Simulation summary

Measurements on unstrained Ag3Sb (Pmm2) find a volume of 18.69 Å³/atom (diffraction). We ran SevenNet-l3i5 (machine-learned potential) on dyscrasite (Ag3Sb) (space group Pmm2, #25) (+1.6% uniaxial strain along [100]) (remark: doubtful: it relaxed to a cell whose proportions differ from the given one's by over 8%) and found that its volume is 20 Å³ per atom.
When RbAgF3 (space group Pm-3m, #221) is calculated with SevenNet-0 (machine-learned potential), the bulk modulus is 42 GPa.
Experimentally, AlP (zincblende, F-43m) has a zone-centre TO phonon of 439.4 cm⁻¹ (single crystal). We ran PET-OMAD-S (machine-learned potential) on NaCl-type AlP (remark: without LO-TO splitting) and found that its highest zone-center phonon frequency is 245 cm⁻¹.
We ran DFT-HSE06 on a two-dimensional (2D) nanosheet of CrOCl and found that its largest spin moment on one atom is 2.460 μB.
When LaBiAl2O6 (space group R32, #155) (-4.5% biaxial strain in the (0001) plane) is calculated with PBE+D4, the calculated smallest direct gap is 3.037 eV.
We ran DFT-PBEsol on ordered LaAl0.5Ga0.5S3 (space group P4/mmm, #123) and found that its density is 4.675 g/cm³, its mean distance to the nearest neighbour is 2.508 Å, its lattice constant a is 4.647 Å, its lattice constant c is 9.325 Å and its mean distance from the S site to its 2 nearest neighbours is 2.326 Å.
When Ge5C7 (space group P3m1, #156) (-3% biaxial strain in the (0001) plane) is calculated with rVV10, the lattice constant a is 2.890 Å, the lattice constant c is 18.67 Å, the density is 5.498 g/cm³, the mean distance to the nearest neighbour is 1.817 Å, the shortest distance from C to its first shell of neighbours is 1.496 Å and the longest distance from C to its first shell of neighbours is 1.919 Å.
In the lab, CaS (Fm-3m) at ambient pressure shows a highest zone-centre phonon of 229 cm⁻¹ (single crystal, infrared reflection). We ran PW91 on rock-salt CaS (space group Fm-3m) (at 0.5 GPa) (remark: without LO-TO splitting) and found that its highest zone-center phonon frequency is 221 cm⁻¹.
We ran DFT-PBE on delafossite PtCoO2 (-0.75% biaxial strain in the (0001) plane) and found that its strain normal to the (0001) plane is 0.380 %.
We ran rev-vdW-DF2 on Ge2SbGaTe5 (space group P3m1, #156) (+1.2% uniaxial strain along [0001]) and found that its volume is 29 Å³ per atom.
We ran DFT-PBE on VNb2TaO8 (space group P2/m, #10) (+1% uniaxial strain along [100]) and found that its longest distance from V to its first shell of neighbours is 2.009 Å and its mean transverse strain is -0.393 %.
When a two-dimensional (2D) nanosheet of ordered ReS1.5Se0.5 is calculated with MS2, the density of states within about 0.2 eV of the Fermi level is 0.250 states/eV per atom.